Computed values

Task: estimate the HSE06 hybrid DFT result for MgLa2CoCd (P4/mmm, #123).
Answer: DOS near E_F (about ±0.4 eV) 0.612 states/eV per atom

Q: What does r2SCAN meta-GGA give for ordered Cr2Al0.5Ga0.5 (P4/mmm, #123) ((1,1) superlattice) (remark: doubtful: the cells may be in different spin or electronic states, so their differences needn't come from the stated change)?
A: The Hill-averaged Young's modulus is 239.9 GPa.

Task: estimate the DFT-LDA result for KErO2 (R-3m, #166).
Answer: magnetic moment per atom 0.75 μB per atom

Q: What does PET-OMat-S (machine-learned potential) give for V10PtRh (Pmmm) (1 + 1 superlattice)?
A: The VRH shear modulus G is 71.96 GPa, the Hill-averaged Young's modulus is 192.7 GPa, the ν_H is 0.339, the longitudinal acoustic velocity (polycrystalline average) is 5.979 km/s, the v_t (polycrystal) is 2.954 km/s and the elastic Debye temperature θ_D is 414.1 K.

Task: estimate the DFT (PBEsol) result for Ir4CoPtNi2 (P-4m2, #115) ((1,1) superlattice).
Answer: DOS near E_F (about ±0.4 eV) 1.232 states/eV per atom, VRH shear modulus G 165.8 GPa, Hill-averaged Young's modulus 425.2 GPa, ν_H 0.282, longitudinal acoustic velocity (polycrystalline average) 5.442 km/s and v_t (polycrystal) 2.997 km/s

Task: estimate the DFT-LDA result for Zr4CoRh (P4/mmm) (1 + 1 superlattice) (remark: doubtful: it includes the strain energy of another functional's geometry).
Answer: E_f -0.35 eV/atom

Task: estimate the SCAN+rVV10 result for NiZnGa (P42/mmc, #131).
Answer: mean atomic volume 14.4 Å³/atom

Task: estimate the r2SCAN meta-GGA result for AgFeCl3I (P1, #1).
Answer: magnetic moment per atom 0.83 μB per atom

Task: estimate the r²SCAN+SOC result for Ca2Pt2Zn (Immm, #71).
Answer: computed bandgap energy 0.00 eV

Task: estimate the r²SCAN+SOC result for YGe3 (Cmcm).
Answer: E_f -0.48 eV/atom

Q: What does r2SCAN meta-GGA give for TaZrInAl (P4mm, #99)?
A: The unit-cell edge length a is 2.992 Å, the unit-cell parameter c is 8.548 Å, the ρ is 8.983 g/cm^3, the mean NN distance is 2.899 Å and the mean interatomic distance between aluminum and its 12 nearest neighbouring atoms is 2.921 Å.

Q: What does HSE06 hybrid DFT give for ZrPdGa (P63/mmc, #194)?
A: The E_f is -0.86 eV/atom.

Task: estimate the r²SCAN+SOC result for CuPtAl3 (P2/m, #10) ((1,1) superlattice).
Answer: DOS near E_F (about ±0.4 eV) 0.192 states/eV per atom

Q: What does DFT (PBEsol) give for ordered CeSeBr0.5Cl0.5 (P-4m2, #115) ((1,1) superlattice)?
A: The ρ is 6.325 g/cm^3, the mean NN distance is 2.944 Å, the unit-cell edge length a is 4.323 Å, the unit-cell parameter c is 7.775 Å, the mean interatomic distance between chlorine and its 8 nearest neighbouring atoms is 3.029 Å and the mean interatomic distance between bromine and its 8 nearest neighbouring atoms is 3.029 Å.

Q: What does r2SCAN meta-GGA give for CsAuSe2 (P4/mbm)?
A: The mean atomic volume is 33.0 Å³/atom.

Task: estimate the r2SCAN meta-GGA result for ordered Hf0.5Ti0.5V3 (P21/m, #11) ((2,2) superlattice).
Answer: E_f 0.06 eV/atom

Q: What does r2SCAN meta-GGA give for C15 TaV2 (Fd-3m, #227)?
A: The mean atomic volume is 14.9 Å³/atom.
Measurements on TaV2 (Fd-3m) find a volume of 15.29 Å³/atom (diffraction).

Q: What does DFT (PBEsol) give for Zr2FeZn (P4/mmm)?
A: The reflectance at 589 nm is 54.56 %, the real part of the complex refractive index at 589 nm is 3.432, the k at 589 nm is 3.251, the real part of the complex refractive index at 193 nm is 1.197 and the k at 193 nm is 2.174.

Task: estimate the HSE06 hybrid DFT result for BaSrGaNbO6 (F-43m, #216) ((1,1) superlattice).
Answer: ρ 6.353 g/cm^3, mean NN distance 2.149 Å, unit-cell edge length a 7.967 Å, mean interatomic distance between barium and its 12 nearest neighbouring atoms 2.817 Å and mean interatomic distance between strontium and its 12 nearest neighbouring atoms 2.817 Å

Task: estimate the r2SCAN meta-GGA result for Mg2Cd4S4TeSe (Cm, #8).
Answer: mean atomic volume 26.6 Å³/atom

Q: What does v2-sregTM give for ordered ZnSe0.5S0.5 (P4/nmm, #129) ((4,4) superlattice)?
A: The computed bandgap energy is 0.00 eV.

Task: estimate the HSE06 hybrid DFT result for TiCdMg2 (P4/mmm, #123).
Answer: computed bandgap energy 0.00 eV

Task: estimate the HSE12s result for Mg2RuAg (P4/mmm, #123).
Answer: DOS near E_F (about ±0.4 eV) 0.345 states/eV per atom, VRH shear modulus G 56.32 GPa, Hill-averaged Young's modulus 142.3 GPa, c11 169.9 GPa, c12 59.22 GPa and c13 73.96 GPa

Task: estimate the DFT (PBEsol) result for PdPtB (Pmn21, #31) ((1,1) superlattice).
Answer: computed bandgap energy 0.00 eV

Task: estimate the r²SCAN-L result for LaYTa2O8 (P2/c) (2 + 2 superlattice).
Answer: electron band mass 2.02 m_e

Task: estimate the DFT (PBEsol) result for Sr2La2LiCuS2Te4 (C2/m, #12) ((2,2) superlattice).
Answer: E_f -1.51 eV/atom

Q: What does HISS give for MnNi5 (Amm2)?
A: The DOS near E_F (about ±0.4 eV) is 0.247 states/eV per atom, the spin polarization P close to the Fermi level is -21.61 % and the maximum local spin moment is 3.991 μ_B.

Q: What does RPA@r²SCAN give for LaZrP2 (R-3m)?
A: The E_f is -1.55 eV/atom.

Task: estimate the DFT (PBEsol) result for ordered SrNiCuSi0.5Ge0.5 (P3m1, #156) ((1,1) superlattice).
Answer: DOS near E_F (about ±0.4 eV) 0.483 states/eV per atom

Q: What does optB88-vdW give for Ca2PtRhSi2 (P-4m2, #115) ((1,1) superlattice) (remark: doubtful: it includes the strain energy of another functional's geometry)?
A: The E_f is -0.83 eV/atom.

Q: What does SevenNet-l3i5 (machine-learned potential) give for TiCo2AsP (P3m1, #156) ((3,3) superlattice)?
A: The E_f is -0.67 eV/atom.

Q: What does r²SCAN+D3(BJ) give for a nanosheet of ordered In0.5Ga0.5Se?
A: The E_f is -0.59 eV/atom.